First-principles data

Formula & Symmetry & System & Theory & Remark & Result & measured \\
\hline
TiSnSi2O8 & Pmmm & - & PBE & - & mean atomic volume 9.9 Å^3/atom & - \\
rhombohedral LaYAl$_{2}$O$_{6}$ & R32 & +3.6% strain applied along the [11-20] axis & PBEsol & - & directionally averaged long-wavelength refractive index 2.123 & - \\
monoclinic Y$_{3}$AlN$_{4}$ & Pm & - & optB86b-vdW & - & electron band mass 0.34 m₀ & - \\
Al6N5As & Cm & - & optB86b-vdW & - & N(E) within ~0.4 eV of E$_{F}$ 0.028 states/eV per atom & - \\
orthorhombic In$_{3}$GaP$_{4}$ & Amm2 & -0.75% biaxial strain parallel to (001) & PBEsol & - & a 4.048 Å; b-axis lattice constant 8.100 Å; c-axis length 11.64 Å; calculated density 4.683 g cm⁻³; average nearest-neighbor distance 2.447 Å; shortest Ga nearest-neighbour distance 2.384 Å & - \\
hexagonal TaN & P6$_{3}$/mmc & -1.5% biaxial strain parallel to (0001) & r2SCAN & without LO-TO splitting & highest optical phonon frequency at Γ 550 cm-1 & - \\
HfNbO4 & P-4m2 & at 1.5 GPa & PBE & - & change in cell volume -0.851 % & - \\
orthorhombic BaSi & Cmcm & - & PBE & - & mean atomic volume 31.9 Å^3/atom & volume = 30.97 Å³/atom (diffraction) \\
tetragonal Ti$_{3}$Cu$_{2}$Al$_{2}$ & I4mm & -4.5% biaxial strain parallel to (001) & r2SCAN & - & computed energy gap 0.00 eV & - \\
tetragonal Ba$_{2}$FeNbO$_{6}$ & P4/mmm & P = 7.5 GPa & revTPSS & - & N(E) within ~0.2 eV of E$_{F}$ 0.245 states/eV per atom; spin polarization near E$_{F}$ -41.33 %; maximum site-projected spin moment 3.481 μB & - \\
monoclinic MnMoB₈ & P2/m, no. 10 & - & PBE & - & average Mo-site bond length (12 nearest neighbors) 2.263 Å & - \\
tetragonal Cu$_{2}$ZnSiTe$_{4}$ & I-42m & - & PBEsol+U & - & electron band mass 0.18 m₀ & - \\